DD-r2SCANH predicts that a S atom occupying an As lattice site (site 1 of 4) in Ga2Al2B3As7 (space group I-4m2, #119) (7.14% S doping) (remark: doubtful: a hybrid seldom loses a moment, so this one has probably kept a false state from its start) has a calculated maximum gap around the Fermi energy of 0.849 eV, a calculated E_gap (HOMO-LUMO) of 0.000 eV, a total magnetization of the cell of 0.000 μ_B and a maximum local spin moment of 0.000 μ_B.
ωB97X gives a neutral Cl vacancy in caesium silver iron chloride (space group Fm-3m, #225) (40-atom simulation cell) (remark: not the ground state; doubtful) a calculated maximum gap around the Fermi energy of 5.368 eV. Measurements on undoped Cs2AgFeCl6 (Fm-3m) find a band gap of 1.55 eV.
PBEsol predicts that the (100) Cd4SnS5 surface (space group I4/mmm, #139) (7.7 Å thick) has an ionization potential of 4.95 eV.
r²SCAN predicts that a Mo atom occupying a Mg lattice site in ilmenite-type magnesium metagermanate (space group R-3, #148) (1 out of 8) (remark: doubtful: differences from other cells or methods may come from unequal k-meshes, smearings or other settings) has a maximum local spin moment of 1.461 μ_B.